Ga4BiSb3 (space group P-43m)
functional: r²SCAN
density: 5.981 g/cm³
mean distance to the nearest neighbour: 2.673 Å
lattice constant a: 6.187 Å
mean distance from Sb to its 4 nearest neighbours: 2.667 Å
mean distance from Bi to its 4 nearest neighbours: 2.718 Å

CuAlSTe (space group Cc)
functional: TASK
computed smallest direct gap: 2.340 eV

BaBi2O4 (space group R-3m)
functional: r²SCAN+D3(BJ)
remark: without LO-TO splitting
highest zone-center phonon frequency: 690 cm-1

BN (space group P-6m2), -4.5% uniaxial strain along [1-100]
functional: rVV10
computed smallest direct gap: 4.478 eV
measured: BN (hexagonal (layered), P63/mmc): smallest direct gap 6.42 eV (film, 300 K, photocurrent excitation spectroscopy)

BSi2As (space group I-42d)
functional: PBEsol+D3
volume: 16.3 Å³/atom

VFeSb (space group P63/mmc)
functional: HSE12
density of states within about 0.2 eV of the Fermi level: 0.149 states/eV per atom

Na3VO4 (space group P-43m)
functional: vdW-DF
remark: doubtful
mean electron effective mass: 3.21 m_e

CdZn2Se3 (space group P31m)
functional: HSEsol
computed band gap: 1.84 eV

rhombohedral BaTiO3
functional: r²SCAN
remark: doubtful: two programs disagree under PBEsol
static dielectric constant: 38.8
measured: static permittivity 500 (trigonal, 173 to 203 K, approximate, below 1e8 Hz)

Ca4PoTe3 (space group Pm-3m)
functional: DFT-LDA
mean electron effective mass: 0.29 m_e

TiNbMo (space group Imma)
functional: HSE
computed band gap: 0.00 eV

RbCrSe2 (space group R3m)
functional: mTASK
net magnetic moment: 0.75 μB/atom

TiMo3S5Te3 (space group P3m1)
functional: DFT-LDA
remark: doubtful: it includes the strain energy of another functional's geometry
formation energy: -0.82 eV/atom

RbSnAs (space group P3m1)
functional: MS2
computed band gap: 0.56 eV

ordered BeSn0.5Si0.5As2 (space group I-4), biaxially strained by +1.6% in the (110) plane
functional: r²SCAN+rVV10
volume: 20.9 Å³/atom

Sr2BiF2 (space group I4/mmm)
functional: r²SCAN
remark: without LO-TO splitting
highest zone-center phonon frequency: 303 cm-1